Q: What does MACE-MPA-0 (machine-learned potential) give for CaTaO3 (space group P4/mbm)?
A: The C44 is 42.21 GPa, the maximum phonon frequency at Γ (simulation cell) is 603.7 cm-1, the Poisson's ratio from the Hill-averaged bulk and shear moduli is 0.355, the polycrystalline longitudinal sound velocity is 6.169 km s⁻¹, the shear sound speed (polycrystalline) is 2.926 km s⁻¹ and the Θ_D (elastic) is 420.3 K.

Task: estimate the HSE06 hybrid DFT result for NaLiAu2Pb2Te4 (space group P2) (ε = -3% along [100], all other strain components zero).
Answer: theoretical smallest direct gap 1.948 eV, ΔE vs. the undeformed cell 4.038 meV atom⁻¹ and uniaxial stress (tension positive) -1.401 GPa

In the lab, ScFeO3 (R3c) shows an ordered moment of 3.71 μB (for Fe, 5 K, neutron powder diffraction).
Q: What does WC give for ScFeO3 (space group R-3c)?
A: The density of states within about 0.2 eV of the Fermi energy is 0.813 states/eV per atom, the spin polarization near the Fermi level is -55.90 % and the largest local spin magnetic moment μ_spin is 2.960 Bohr magnetons.

Measurements on PtS2 (P-3m1) at ambient pressure find a volume of 18.26 Å³/atom (diffraction).
Q: What does rev-vdW-DF2 give for 1T-platinum(IV) sulfide (at p = 3 GPa)?
A: The average volume per atom is 17.0 Å³/atom.